Computed values

MoGe2 (P6222) by DFT-PBEsol => reflectance at 589 nm 55.98 %, extinction coefficient at 589 nm 3.086, refractive index at 193 nm 1.776, extinction coefficient at 193 nm 3.591
SbAs₃N₄O₄ (No. 1) by DFT-HSE06 (remark: doubtful: it includes the strain energy of another functional's geometry) => energy of mixing from SbNO and AsNO in the Cc structure 1.635 meV/atom
Y3ScAg2 (P4/mmm), (110) surface, 10.1 Å film by DFT-PBEsol => work function 3.17 eV
stannite Cu2ZnGeSe4 (I-42m) by HISS (remark: doubtful) => theoretical widest gap near the Fermi level 1.424 eV; vs experiment: Cu2ZnGeSe4 (tetragonal): band gap 1.63 eV
SrYPb₆ (No. 225), neutral missing strontium atom, cell size N_atoms = 32 by DFT-r2SCAN => density of states within about 0.4 eV of the Fermi level 0.460 states/eV per atom
In₃NAsSb (No. 44), carbon-for-nitrogen substitution, 1 out of 5 by DFT-PBEsol (remark: doubtful: it relaxed to a cell whose proportions differ from the given one's by over 8%) => density of states within about 0.4 eV of the Fermi level 0.238 states/eV per atom
TiAlN (I-4m2), (100) surface, 8.3 Å film by DFT (LDA) (remark: doubtful: it includes the strain energy of another functional's geometry) => surface energy 1.52 J/m2
PtZn3 (Pm-3m), neutral Pt vacancy, 32-atom cell by optB86b-vdW => density of states within about 0.4 eV of the Fermi level 0.313 states/eV per atom
MgPt₂Ga (No. 194) by DFT-PBEsol => bulk modulus 147 GPa
In₂Al₂GaP₃S₃ (No. 25) by DFT-r2SCAN => density 3.532 g/cm³, mean distance to the nearest neighbour 2.335 Å, lattice constant a 3.909 Å, lattice constant b 11.91 Å, lattice constant c 5.479 Å, mean distance from Ga to its 4 nearest neighbours 2.369 Å
AuCu₆Sn₅ (No. 187), platinum-for-copper substitution (site 1 of 3), 1 out of 18 by r2SCAN+rVV10 => density of states within about 0.4 eV of the Fermi level 0.339 states/eV per atom
Zn3SSeTe (Pm), neutral S vacancy (site 2 of 2), 24-atom cell, from the pure elements by DFT-HSE06 => formation energy 3.89 eV
VHfNbC₃ (No. 156) by DFT-PBEsol => bulk modulus 292 GPa
BaPtGa₂ (No. 166), (112̄0) surface, 6.4 Å thick layer by DFT-HSE06 (remark: doubtful) => density of states within about 0.2 eV of the Fermi level 0.775 states/eV per atom
ordered HfSe₁.₂Te₀.₈ (No. 8) by rVV10 => volume 28.5 Å³/atom
SrS₂ (No. 15), neutral sulfur interstitial, cell size N_atoms = 24 by DFT-PBEsol => theoretical widest gap near the Fermi level 0.973 eV, theoretical gap between filled and empty levels 0.973 eV; vs experiment: SrS2 (C2/c): band gap 2.47 eV (nanostructure, diffuse reflectance)
Nb2CuAl3 (P63/mmc), Pd substituting for Cu, 8.33% Pd by DFT-HSE06 => density of states within about 0.4 eV of the Fermi level 0.237 states/eV per atom
LaPd₄Al (No. 65), neutral missing lanthanum atom, cell size N_atoms = 36 by DFT-PBEsol => density of states within about 0.4 eV of the Fermi level 0.378 states/eV per atom
ZnGeH₆ (No. 148), lithium-for-zinc substitution, 1 out of 4 by DFT-PBEsol => density of states within about 0.4 eV of the Fermi level 0.115 states/eV per atom
La₃B₄ (No. 71) by DFT-HSE06 => theoretical band gap 0.00 eV
orthorhombic LaTiO3 (Pnma), Pt substituting for Ti, 1 in 8 by DFT-PBEsol => density of states within about 0.4 eV of the Fermi level 0.445 states/eV per atom
Ca₄In₂O (No. 141) by DFT-r2SCAN => density of states within about 0.4 eV of the Fermi level 0.303 states/eV per atom
FeCo₃ (No. 164), (101̄0) surface, 8.5 Å thick layer by DFT-PBEsol (remark: doubtful) => surface energy 2.85 J/m2
Mn₂CoGa (No. 216), titanium-for-cobalt substitution, doped with 25% titanium by PBEsol+DMFT => largest lasting moment of a d shell in the paramagnet 3.110 μB, largest instantaneous moment of a d shell 3.379 μB
BeCd₂Hg₂S₅ (No. 1) by SevenNet-0 (machine-learned potential) => bulk modulus 54 GPa
In2Al5As4Sb3 (Cm), neutral As-on-Al antisite (site 4 of 5), 42-atom cell by DFT-PBEsol (remark: doubtful) => net spin moment of the cell 0.163 μB, largest spin moment on one atom 0.022 μB
SrMgAl₂Si₂ (No. 164) by PET-MAD-S 1.6 (machine-learned potential) => volume 20.6 Å³/atom
ScTiIr (No. 157), hafnium-for-titanium substitution, 1 out of 9 by DFT-PBEsol => substitution energy 0.11 eV
CaCu₁₁Si (No. 2), neutral missing copper atom (next to 10 Cu), 26-atom cell, chemical potentials of the pure elements by DFT-PBEsol => formation energy 1.20 eV
Mg₂RuH₄ (No. 63), lithium-for-magnesium substitution, 1 out of 16 by SOGGA (remark: doubtful: it includes the strain energy of another functional's geometry) => substitution energy 0.94 eV
Co3NiCu3 (R3m) by DFT-PBEsol => formation energy 0.09 eV/atom
NbWB (No. 63), (100) surface, 8.1 Å thick layer by DFT-HSE06 => density of states within about 0.2 eV of the Fermi level 0.525 states/eV per atom